Calculated properties

We ran TASK on the $\mathrm{Be_{Li}}$ defect in Li$_2$O (Fm$\bar{3}$m) (1 in every 32 substituted) (remark: doubtful: the moment doesn't fit the electron count, so bands are partly filled on this k-mesh) and found that its calculated largest energy gap near the Fermi level is 6.572 eV and its calculated energy gap between occupied and unoccupied states is 0.000 eV. In the lab, undoped Li2O (Fm-3m) shows an optical gap of 6.6 eV (optical absorption). We ran DFT (PBEsol) on the $\mathrm{Nb_{Ta}}$ defect in Ta$_3$Mn (Pm$\bar{3}$n) (1 in every 24 substituted) and found that its density of states within about 0.4 eV of the Fermi energy is 1.063 states/eV per atom. When the neutral $\mathrm{F_{i}}$ defect in Zn$_5$SSe$_3$Te (Cm) (30-atom supercell, elemental reference states) is calculated with r2SCAN+SOC (remark: doubtful: it includes the strain energy of another functional's geometry), the ΔE$_f$ is -2.23 eV. When a (110)-oriented surface of HfTi$_2$Sb (Cmcm) (7.6 Å thick) is calculated with r2SCAN+D3(BJ)-ATM, the surface energy per unit area is 2.30 J/m^2.